Within DFT (PBEsol), KCrP₂O₇ (#5) (at the lattice parameters of KCrAs₂O₇) is found to have a maximum atom-resolved spin moment of 2.846 μB.
Within optB86b-vdW, ZrSiC₂ (#8) (remark: doubtful) is found to have a CBM effective mass of 1.84 mₑ.
Within PET-OMAD-S (machine-learned potential), ordered HgSe₀.₂₅Te₀.₇₅ (#160) is found to have a polycrystalline shear modulus in the Voigt-Reuss-Hill approximation of 11.31 GPa, a modulus of elasticity (Hill average) of 31.17 GPa, an elastic tensor component C11 of 62.50 GPa, an elastic tensor component C12 of 34.74 GPa, an elastic tensor component C13 of 30.30 GPa and an elastic tensor component C33 of 68.00 GPa.
Ga₃Al₃N₄As₂ (#25) was studied in PET-OMat-S (machine-learned potential), where its θ_D^el equals 478.6 K.
Within r2SCAN meta-GGA, Ag₄NiO₃ (#15) is found to have a maximum atom-resolved spin moment of 1.580 μB.
Ni2ZnO4 (I41/a) was studied in DFT (PBEsol), where its magnetic moment per atom equals 0.29 μB per atom.
MoReS₄ (#6) (-0.5% [100] uniaxial strain) was studied in r²SCAN+D3(BJ), where its first-shell S bond distance (max.) equals 2.444 angstrom and its mean transverse normal strain equals 0.139 %.
Within SevenNet-0 (machine-learned potential), MnFePt6 (P4/mmm) is found to have an enthalpy of formation of -0.22 eV/atom.
TiGe₂TaO₆ (#225) was studied in DFT (PBEsol), where its average DOS within approximately ±0.2 eV of the Fermi level equals 0.431 states/eV per atom.
wurtzite ZnSe (#186) (ε_biax = +0.75% in the (0001) plane) was studied in MS2, where its hole effective mass m_h* harmonically averaged over directions equals 0.294 mₑ, its total energy per atom referenced to zero strain equals 0.892 meV per atom and its half-trace of the in-plane stress tensor (compression negative) equals 0.969 GPa. Experimentally, unstrained ZnSe (zincblende, F-43m) has a hole mass of 0.6 m_e (300 K).
Within DFT (PBE), PdAu (#166) is found to have an atomic volume of 16.7 Å³/atom.
4H-SiC (pressure: 6 GPa) was studied in DFT (PBE), where its theoretical minimum direct energy gap equals 3.531 eV. Experiment gives SiC (3C, F-43m) at ambient pressure a smallest direct gap of 6.0 eV (298 K).
Within rev-vdW-DF2, ordered Mo₀.₇₅W₀.₂₅S₂ (#187) is found to have a theoretical minimum direct energy gap of 1.536 eV.
Within DFT (PBE), Cu₇In₃ (#5) (under uniaxial strain of +2% in the [010] direction, other dimensions fixed) (remark: doubtful) is found to have an applied uniaxial stress (σ > 0 for tension) of 2.619 GPa.
CrCl₂ (#34) (ε_biax = -1.6% in the (001) plane) was studied in DFT (PBEsol), where its first-shell Cl bond distance (max.) equals 2.364 angstrom and its out-of-plane strain ε_⊥ for the (001) orientation equals 0.674 %.
TiNb₂MoN₄ (#164) ((0001) plane strained biaxially by -1.5%, remaining dimensions unchanged) was studied in DFT (PBEsol), where its avg. NN distance r_NN equals 2.155 angstrom, its shortest Nb–neighbor distance in the first coordination shell equals 2.174 angstrom and its first-shell Nb bond distance (max.) equals 2.174 angstrom.
ordered In₀.₄Ga₀.₆Sb (#160) (ε_biax = +2% in the (0001) plane) was studied in DFT (PBE), where its atomic volume equals 33.6 Å³/atom.
h-ScN (P63/mmc) was studied in PET-OMat-S (machine-learned potential), where its incompressibility equals 153 GPa. Experimentally, ScN (Fm-3m) has a bulk modulus of 221 GPa (powder, synchrotron XRD in a diamond anvil cell to 53.9 GPa).
4H-C was studied in r2SCAN meta-GGA, where its ρ_calc equals 3.523 g/cm³, its avg. NN distance r_NN equals 1.540 angstrom, its length of lattice vector a equals 2.512 angstrom, its unit-cell edge length c equals 8.287 angstrom and its mean C-site bond distance (CN = 4) equals 1.543 angstrom. In experiments on C (phase not stated), the density is 3.52 g/cm³ (single crystal, 298 K, listed as crystal).
HfWO₅ (#6) (ε_biax = -1.5% in the (100) plane) was studied in DFT (PBE), where its first-shell O bond distance (max.) equals 2.195 angstrom and its out-of-plane strain ε_⊥ for the (100) orientation equals 0.948 %.
Within r²SCAN+D3(BJ), hcp La (#194) (under uniaxial strain of +2.4% in the [112̄0] direction, other dimensions fixed) is found to have an average DOS within approximately ±0.2 eV of the Fermi level of 1.863 states/eV per atom, an average Fermi velocity of 3.624 10⁵ m/s, a total energy per atom referenced to zero strain of 2.818 meV per atom and an applied uniaxial stress (σ > 0 for tension) of 1.007 GPa.
Within r2SCAN meta-GGA, Ga₂NP (#164) is found to have an atomic volume of 13.0 Å³/atom.
Within DFT (PBE), SrCaZrTiO₆ (#82) is found to have an atomic volume of 12.8 Å³/atom.
Within rVV10, Ta₂Re₂SeTe₇ (#156) is found to have a length of lattice vector a of 3.692 angstrom, a unit-cell edge length c of 27.26 angstrom, a ρ_calc of 8.805 g/cm³ and an avg. NN distance r_NN of 2.757 angstrom.